{"compound": "Au3Mg2Y3Zn", "space_group": "Amm2, No. 38", "system": "(010) face, 13.0 Å film", "method": "r²SCAN+SOC", "work function [eV]": 3.4}
{"compound": "Cd5Se3Te2", "space_group": "R3m, No. 160", "system": "(010) face, 6.6 Å film", "method": "GGA-PBEsol", "calculated smallest valence-to-conduction band gap at the same k-point [eV]": 1.437, "lab value": "CdSe0.6Te0.4 (hexagonal, P63mc): band gap = 1.55 eV (film, optical absorption)"}